Simulation summary

Compound  Symmetry  Case  Theory  Cell volume per atom [A^3/atom]  observed
Pb2SSe  P3m1  -  PET-MAD-S 1.6 (machine-learned potential)  34  -
Mg3WAu12 intermetallic  P4/mmm  -  SevenNet-l3i5 (machine-learned potential)  18  -
CSi4  Imm2  (001) in-plane biaxial strain of +4.5%  DFT (r2SCAN)  16  -
CrHfF6  I4/mmm  spins alternating (110) planes  DFT-PBEsol  17  -
Co4PdPt3 intermetallic  P-6m2  -  EAM (force field)  13  -
PdIn6 intermetallic  P4/mmm  -  SOGGA  24  -
cadmium zinc telluride (CdZnTe2)  R3m  (0001) in-plane biaxial strain of -3%  DFT (r2SCAN)  30  -
rhombohedral CuScO2  -  -  PBEsol+U  13  volume 12.75 Å³/atom (diffraction)
barium bismuth scandium oxide (BaBi2Sc2O7)  R32  -  MACE-MPA-0 (machine-learned potential)  21  -
KScC2O6  R-3  -  DFT-PBEsol  13  -
Ta7Pt6 intermetallic  R-3m  -1.5% uniaxial strain parallel to [11-20]  DFT-PBEsol  16  -
rubidium gallium hafnium oxide (RbGaHf2O6)  P4/mmm  (110) in-plane biaxial strain of +1.5%  MACE-MPA-0+D3(BJ) (machine-learned potential)  15  -
Y3Ru2In  P4/mmm  +2% uniaxial strain along [100]  PET-MAD-S 1.6 (machine-learned potential)  22  -
L12 Ni3Si  -  (110) in-plane biaxial strain of +2%  MS2  11  -
Pd5Ag2Cu2Sn3 intermetallic  Imm2  +1.2% uniaxial strain parallel to [001]  DFT-PBEsol  16  -
Ag2SbAlSe4  Ama2  -  MACE-MPA-0 (machine-learned potential)  29  -
Cr2Fe2PtNi3 intermetallic  I4mm  -  PET-OMat-S (machine-learned potential)  12  -
CdAt2  P6_3mc  -  r²SCAN+rVV10  39  -
Y4Ir7Pb6 intermetallic  Im-3m  -  PET-OMAD-S (machine-learned potential)  20  -
Sr2Nb2O7  Cmc21  -1% uniaxial strain along [100]  SevenNet-0 (machine-learned potential)  14  unstrained Sr2Nb2O7 (Cmc21): volume 13.58 Å³/atom (diffraction)
SrLaAgZn intermetallic  Pm  Pm atomic arrangement with 50% mixed pairs  DFT (r2SCAN)  29  -
B2 HfRu  -  +3% uniaxial strain parallel to [111]  DFT (r2SCAN)  17  unstrained HfRu (Pm-3m): volume 16.90 Å³/atom (diffraction)
HgMg2SeTe2  C222  -  hybrid DFT (HSE06)  28  -
In2Al3NP4  R3m  -  DFT-PBEsol  20  -